* cubic Tl3Ga5O12 (space group Ia-3d, cubic): r²SCAN formation energy -1.58 eV per atom
* Sc2Be17 (space group R-3m): r²SCAN formation energy -0.19 eV per atom
* hexagonal Cu2SnSb2 (space group P6_3/mmc, hexagonal): r²SCAN formation energy 0.13 eV per atom
* orthorhombic VCoP (space group Pnma, orthorhombic): r²SCAN formation energy -0.84 eV per atom
* CsAgZrSeS2 (space group P21/m): r²SCAN formation energy -1.38 eV per atom
* rhombohedral NaScS2 (space group R-3m, rhombohedral): r²SCAN formation energy -2.02 eV per atom
* orthorhombic LiTl11Pa4F32 (space group Imm2, orthorhombic): PBE0 formation energy -3.02 eV per atom
* monoclinic BiTi2O4 (space group Cc, monoclinic): r²SCAN formation energy -2.77 eV per atom
* Cu3Cd2Ga (space group P63/mmc): r²SCAN formation energy -0.07 eV per atom
* Bi2Nb3S6 (space group P63/mcm): r²SCAN formation energy -1.06 eV per atom
* orthorhombic Cs2Au2SnS4 (space group Fddd, orthorhombic): r2SCAN+rVV10 formation energy -0.84 eV per atom
* orthorhombic silver chloride (space group Cmcm, orthorhombic): r2SCAN+rVV10 formation energy -0.60 eV per atom; vs expt.: AgCl (cubic, Fm-3m): formation enthalpy -0.658 eV/atom (293 K)
* tetragonal diplatinum silicide: r²SCAN formation energy -0.77 eV per atom; vs expt.: formation enthalpy -190 kJ/mol (298.15 K, calorimetry)
* trigonal Ti4Cd2Zn2B7 (space group P-3m1, trigonal): r²SCAN formation energy -0.78 eV per atom
* monoclinic TbCuSeS (space group P2_1/c, monoclinic): HSE06 formation energy -1.53 eV per atom
* monoclinic Ca2W3O8 (space group Cm, monoclinic): r2SCAN+U formation energy -2.43 eV per atom